First-principles data

According to r²SCAN, a v_{Ga}^{0} center (4-fold site) in VGa2O4 (space group Imma) (28-atom supercell) has an average outward relaxation of the first-neighbor shell around the defect of 0.190 Å and a maximum host-atom displacement of 0.229 Å.
According to r²SCAN, a N_{i}^{0} center in Au5Ag (space group P4/mmm) (Ag-rich limit, 24-atom supercell) has a defect formation enthalpy ΔH_f of 4.01 eV.
At the HSE06 level, Rb3BAs2 (space group C2/c) shows a minimum distance between any two atoms of 1.871 Å.
According to PET-OMat-S (machine-learned potential), La2YAg6Al6 (space group Fmmm) has a bulk modulus B of 76 GPa.
At the AM05 level, Br substituting for S (next to 3 Ba and 3 Y) in BaY2S3 (space group P-3m1) (16.7% Br) shows a N(E) within ~0.4 eV of E_F of 0.455 states/eV per atom.
At the OFR2 level, Zn substituting for Ni (10-fold site) in VNi5In (space group P4/mmm) (1 in 20) (remark: doubtful: it includes the strain energy of another functional's geometry) shows a substitution energy E_sub of 0.50 eV.
At the r²SCAN level, a neutral Ga vacancy in Sc2Ga2Al (space group P4/mbm) (30-atom cell) shows a N(E) within ~0.4 eV of E_F of 0.445 states/eV per atom.
At the mBEEF level, a F_{O} center (3-fold site) in MgRh2BiO6 (space group R3) (1-in-24 replacement) shows a N(E) within ~0.4 eV of E_F of 0.260 states/eV per atom.
According to r²SCAN, Y substituting for La in LaZnAl (space group P4/nmm) (12.5% Y) has a cell parameter a of 4.311 Å, a c of 7.482 Å, a ⟨d_NN⟩ (dopant site, 9-fold coordination) of 3.167 Å and a ΔV/V (per-atom volumes) of -1.468 %.
At the LDA level, a Mn_{Pt} center in NaPt3O4 (space group Pm-3n) (1-in-12 replacement) shows a N(E) within ~0.4 eV of E_F of 0.235 states/eV per atom, a spin polarisation near the Fermi level of 11.73 %, a M_tot per cell of 3.544 Bohr magnetons and a maximum site-projected spin moment of 3.150 Bohr magnetons.
According to HISS, the (100) surface of Ba4Bi2O (space group I4mm) (10.4 Å film) (remark: doubtful: the cells may differ in a second way, such as a distortion that only some of them made, so their differences needn't come from the stated change) has a calculated VBM–CBM gap of 0.63 eV.
At the r²SCAN level, the (110) face of Ni3Te2Se4 (space group C2/m) (t_film = 3.6 Å) shows a nearest-neighbor distance averaged over all atoms of 2.311 Å, a film thickness (nucleus to nucleus) of 2.525 Å and a minimum distance between any two atoms of 2.243 Å.
At the MS1 level, the (100) face of Co2PtNi (space group I4/mmm) (t_film = 7.2 Å) (remark: doubtful: it includes the strain energy of another functional's geometry) shows an E_surf of 2.05 J m-2.
According to PBEsol, a (11-20) surface slab of Ru2Co2NiAl5 (film thickness ~8 Å, plane indexed on the ordered lattice, Cu replacing the outermost Al atoms) has a N(E) within ~0.2 eV of E_F of 1.052 states/eV per atom, a spin polarisation near the Fermi level of -25.16 % and a maximum site-projected spin moment of 1.386 Bohr magnetons.
Experimentally, undoped KTaO3 (Pm-3m) has a band gap of 3.5 eV (powder, diffuse reflectance). At the PBEsol level, an Ag_{Ta} center in cubic perovskite KTaO3 (1-in-8 replacement) (remark: doubtful: the moment doesn't fit the electron count, so bands are partly filled on this k-mesh) shows a calculated maximum gap around the Fermi energy of 0.953 eV and a calculated electronic gap between occupied and empty levels of 0.000 eV.
According to r²SCAN, Mg8Pt4Pd2ZnIn (space group P2/m) has a N(E) within ~0.4 eV of E_F of 0.299 states/eV per atom and an E_mix (ref. Mg4Pt2PdIn and Mg4Pt2PdZn, both R-3m) of 1.828 meV atom⁻¹.
According to r²SCAN, the (001) surface of La3PAs2 (space group Immm) (19.3 Å film) has an E_surf of 1.20 J m-2.
At the r²SCAN level, the (010) face of B4NP2As (space group Cm) (t_film = 7.6 Å) shows a CBM depth below vacuum of 4.46 eV.
According to N12, Ba4O3 (space group P-43m) has a bulk modulus B of 34 GPa.
At the PBEsol level, a (001) surface slab of La3Pt3P2 (film thickness ~8 Å, plane indexed on the ordered lattice, Ag replacing the outermost Pt atoms) shows an electron work function of 3.61 eV.
At the BEEF-vdW level, a S_{O} center (site 2 of 2) in monoclinic LaNbO4 (1-in-16 replacement) (remark: doubtful: it includes the strain energy of another functional's geometry) shows a substitution energy E_sub of 3.55 eV.
At the HSE06 level, V4CrRh (space group P2/m) shows a N(E) within ~0.4 eV of E_F of 0.448 states/eV per atom.
At the LDA level, the (010) face of Ni2AuAgSn4 (space group C2/m) (t_film = 8.2 Å) shows a calculated VBM–CBM gap of 0.00 eV.
According to LDA, the (110) face of ZrRuIrAl (space group F-43m) (t_film = 8.8 Å) has an electron work function of 4.56 eV.
At the optB88-vdW+SOC level, cubic Laves phase TiCr2 shows a N(E) within ~0.4 eV of E_F of 0.727 states/eV per atom.
According to HSE06, a N_{O} center (site 7 of 9) in YLuO3 (space group Cm) (1-in-18 replacement) has a calculated maximum gap around the Fermi energy of 2.735 eV, a calculated electronic gap between occupied and empty levels of 2.255 eV, a M_tot per cell of 1 Bohr magnetons and a maximum site-projected spin moment of 0.714 Bohr magnetons.
At the r²SCAN level, Ta4CrRh (space group P2/m) shows a cell volume per atom of 16.2 Å³/atom.
According to MACE-MPA-0 (machine-learned potential), the (010) face of wolframite NiWO4 (t_film = 16.9 Å) (remark: not the ground state) has an E_surf of 1.09 J m-2.
At the r²SCAN level, Zr6C5O (space group C2/m) shows a cell parameter a of 5.751 Å, a b of 9.957 Å, a c of 5.747 Å, a density ρ of 6.675 g/cm3, a nearest-neighbor distance averaged over all atoms of 2.311 Å and a cell angle beta (conventional cell) of 109.5 °.
At the HSE12s level, Ba2IrAl (space group R3m) shows a calculated VBM–CBM gap of 0.00 eV.
According to r²SCAN, a Cl_{O} center (next to 2 Zr) in Ba3Zr2TaO9 (space group P-3m1) (1-in-18 replacement) has a substitution energy E_sub of 4.39 eV.
At the HSE06 level, W3VS5Se3 (space group Pm) shows a N(E) within ~0.4 eV of E_F of 0.190 states/eV per atom.